1. BaCdO₈W₂ [#82]: GGA-PBEsol formation energy -2.22 eV per atom
2. BaSrIn2O5 [Cc], +1.5% uniaxial strain along [100], other dimensions held: HSE06@PBE computed smallest direct gap 2.157 eV
3. InSbSeTe₂, 2D form: WC hole mass (harmonic mean over directions) 0.336 m_e
4. chalcopyrite MgSiAs2 [I-42d]: r²SCAN volume 23.4 Å³ per atom
5. C₇GeSi₈ [#156]: rev-vdW-DF2 lattice constant a 3.071 Å, lattice constant c 23.48 Å, density 3.302 g/cm³, mean distance to the nearest neighbour 1.924 Å
6. AgIn [C2/m]: GGA-PBEsol lowest optical phonon at the zone centre (negative if imaginary) 68.08 cm⁻¹
7. N₃Nb₂V [#8], +2% uniaxial strain along [001]: GGA-PBE density of states within about 0.2 eV of the Fermi level 0.154 states/eV per atom, energy relative to the unstrained cell 5.815 meV/atom, uniaxial stress, positive in tension 9.127 GPa
8. InAl2GaSe6, sheet: PBE+D3(BJ) computed band gap 0.45 eV
9. MoO₁₂W₃ [#107], +1.5% biaxial strain in the (100) plane: PET-OMat-S (machine-learned potential) volume 14.7 Å³ per atom
10. GeN₈Si₂Sn₃ [#6]: PET-OMAD-S+D3(BJ) (machine-learned potential) formation energy -0.33 eV per atom
11. B₆C₆LaY [#160], -1% biaxial strain in the (0001) plane: GGA-PBEsol volume 9.6 Å³ per atom
12. Cd6S4SeTe [P3m1]: GGA-PBE volume 28.3 Å³ per atom
13. La2YAlO6 [C2/m]: LDA volume 12.6 Å³ per atom
14. indium(I) chloride, 2D form: GGA-PBE formation energy -0.84 eV per atom
15. CuAu-ordered AlGaN₂, -1% biaxial strain in the (001) plane: vdW-DF computed band gap 2.75 eV
16. Fe2Co5 [I4/mmm]: EAM (force field) shear modulus (Hill average) 49.56 GPa, Young's modulus (Hill average) 134.5 GPa, elastic constant C11 261.0 GPa, elastic constant C12 65.49 GPa, elastic constant C13 145.7 GPa, elastic constant C33 178.4 GPa
17. cesium nickel chloride [#194], +2.4% uniaxial strain along [0001]: r²SCAN largest spin moment on one atom 1.582 μB, energy relative to the unstrained cell 2.450 meV/atom, uniaxial stress, positive in tension 1.376 GPa; vs experiment: unstrained CsNiCl3 (P63/mmc): ordered moment = 1.05 μB (for Ni, extrapolated to 0 K)
18. Au₂Cl₃Cu [#164]: GGA-PBEsol volume 18.2 Å³ per atom
19. BSb [P63mc]: AM05 volume 18.2 Å³ per atom
20. HfMo₂N₃ [#164]: TPSS (remark: doubtful: it includes the strain energy of another functional's geometry) formation energy -0.70 eV per atom
21. CsF₁₃P₄ [#82]: r²SCAN formation energy -2.55 eV per atom
22. titanium monosilicide [#65], -1.2% uniaxial strain along [001]: GGA-PBE volume 14.6 Å³ per atom
23. gallium selenide, 2D form, -0.8% biaxial strain in its plane: MACE-MPA-0 (machine-learned potential) energy relative to the unstrained cell 1.147 meV/atom, mean in-plane stress, positive in tension -0.741 N/m
24. BiGa₂LaO₆ [#164]: r²SCAN computed smallest direct gap 3.103 eV
25. SnSiGe2 [P3m1]: LAK density of states within about 0.2 eV of the Fermi level 0.020 states/eV per atom
26. TiW [#65], +1.2% uniaxial strain along [001]: r²SCAN density of states within about 0.2 eV of the Fermi level 1.335 states/eV per atom, mean Fermi velocity 4.039 10⁵ m/s
27. CsF₆RbSn [#156]: SevenNet-l3i5 (machine-learned potential) volume 19.5 Å³ per atom
28. tungsten disulfide [#194], on the lattice of WSe2: r2SCAN+rVV10 computed band gap 0.64 eV; vs experiment: unstrained WS2 (P63/mmc): band gap = 1.38 eV
29. Co₃Ge₂PdSi₂ [#6]: GGA-PBEsol density 7.848 g/cm³, mean distance to the nearest neighbour 2.303 Å, lattice constant a 5.310 Å, lattice constant b 3.189 Å, lattice constant c 6.056 Å, β of the conventional cell 90.83 °
30. YTiO3 [R-3c], on the lattice of YAlO3: GGA-PBE mean distance to the nearest neighbour 1.972 Å, mean distance from the Ti site to its 6 nearest neighbours 1.926 Å
31. AlCHfTa [#164], +2.4% uniaxial strain along [0001], other dimensions held: GGA-PBE density of states within about 0.2 eV of the Fermi level 0.331 states/eV per atom, energy relative to the unstrained cell 7.511 meV/atom, uniaxial stress, positive in tension 6.300 GPa
32. CaNbO₂S [#123]: LAK density of states within about 0.2 eV of the Fermi level 0.313 states/eV per atom